formula & symmetry & system & experiment & theory & calculated energy band gap [eV] \\
\hline
In$_4$Sb$_3$I$_3$ & P2/m & biaxial ε$_∥$ = -1.5%, (001) plane & - & WC & 0.0 \\
Cr$_2$GaCuSe$_6$ & R3 & uniaxial [0001] strain of +1%, laterally clamped & - & HSEsol & 0.0 \\
B2 AlRu & Pm$\bar{3}$m & (001)-plane biaxial strain: +3%, cell clamped out of plane & unstrained AlRu (Pm-3m): band gap 0 eV (metallic, no gap) & r²SCAN & 0.0 \\
TiMoN2 & P-6 & -1% uniaxial strain along [1-100] & - & rev-vdW-DF2 & 0.0 \\